Simulation summary

According to TM, magnesium thioaluminate (MgAl2S4) [I-42m] (remark: doubtful) has a me* of 0.43 m_0.
At the HISS level, the (0 0 1) face of strontium hexafluorogermanate (SrGeF6) [Fm-3m] (12.6 Å film) shows an EA of 2.0 eV.
At the rVV10 level, a Ge atom occupying a Bi lattice site (site 4 of 4) in Bi4STe5 [P1] (1 in 12) (remark: doubtful) shows an energy of substitution of 0.5 eV.
At the GGA-PBEsol level, a Mg atom occupying a vanadium lattice site in B2 VRu (1 in 16) shows an energy of substitution of -0.5 eV.
At the MACE-MPA-0 (machine-learned potential) level, a neutral O vacancy defect (site 2 of 5) in CdSn7O8 [Pmm2] (32-atom cell, from the pure elements) (remark: doubtful: it includes the strain energy of another functional's geometry) shows a defect formation energy of 2.4 eV.
According to PBEsol+SOC, BaPt2Al2(1 0 0) surface [P4/nmm] (8.9 Å film) (remark: doubtful: it includes the strain energy of another functional's geometry) has a surface formation energy of 1.0 J/m².
At the GGA-PBEsol level, CaScHf2N4 [Imma] shows a formation enthalpy of -1.9 eV/atom.
At the r²SCAN level, Mg2Cd3STe4 [Imm2] shows a mean atomic volume of 32 Å³ per atom.
At the optB86b-vdW level, an Au atom occupying a Pd lattice site (4-fold site) in Ca2MgPd3As4 [P-4m2] (1 in 12) (remark: doubtful: it includes the strain energy of another functional's geometry) shows an energy of substitution of 0.5 eV.
At the N12-SX level, Ta4In(0 0 1) surface [I4/m] (6.9 Å film) shows a work function of 3.4 eV.
According to r²SCAN, Y2HfP3(1 0 0) surface [I4/mmm] (11.6 Å film) has a mean nearest-neighbour distance of 2.662 Å, a film thickness (nucleus to nucleus) of 9.936 Å and a shortest nearest-neighbor distance of 2.540 Å.
At the WC level, CuIn5 [I4/mcm] (remark: doubtful: it includes the strain energy of another functional's geometry) shows a formation enthalpy of 0.1 eV/atom.
At the PET-OMAD-S (machine-learned potential) level, a neutral P vacancy defect (next to 3 Ga and 1 In) in In2GaPAs2 [Pm] (24-atom cell, from the pure elements) shows a defect formation energy of 2.5 eV.
At the SCAN+rVV10 level, Pt2Cu(0001) surface [P6_3/mmc] (19.7 Å film) shows a work function of 5.9 eV.
According to r2SCAN+rVV10, V3CoNi2(1 1 0) surface [P4/mmm] (7.1 Å film) has a work function of 4.5 eV.
At the r²SCAN level, YAu4 [C2/m] shows a DOS within ~0.2 eV of EF of 0.274 states/eV per atom.
At the GGA-PBEsol level, a Cu atom occupying a Pd lattice site (next to 7 Ga, 1 Hf and 6 Pd) in HfPd3Ga2 [P-3m1] (1 in 18) shows a DOS within ~0.4 eV of EF of 0.453 states/eV per atom.
At the GGA-PBEsol level, BaSrNi2Zn2Ge4 [C222] shows an aggregate compressional wave velocity VP of 4.247 km/s, a transverse elastic wave velocity in the polycrystal of 2.258 km/s and a Debye temperature (elastic) of 282.2 K.
According to AM05, BaSr2Ca4(11-20) surface [P3m1] (6.0 Å film) (remark: doubtful: it includes the strain energy of another functional's geometry) has a surface formation energy of 0.6 J/m².
At the HSE level, the (001) surface of LaPtGe2 [Cmcm] (8.8 Å film) (remark: doubtful: it includes the strain energy of another functional's geometry) shows a surface formation energy of 1.0 J/m².
At the WC level, In2GaAl3P6 [Pm] shows a theoretical maximum bandgap in the neighbourhood of the Fermi energy of 1.401 eV and a theoretical energy of the lowest unoccupied state relative to the highest occupied state of 1.401 eV.
According to PET-OMat-S (machine-learned potential), SrTeV2O8 [C2/m] has a mean atomic volume of 17 Å³ per atom. Measurements on SrTeV2O8 (P-1) find a volume of 14.86 Å³/atom (293 K, diffraction).
At the rVV10 level, NbCoTe2 [P3m1] shows a me* of 0.82 m_0.
According to GGA-PBEsol, a Zn atom occupying a Fe lattice site in δ-FeAl3Si2 [Pbcn] (12.5% Zn) has a DOS within ~0.4 eV of EF of 0.262 states/eV per atom.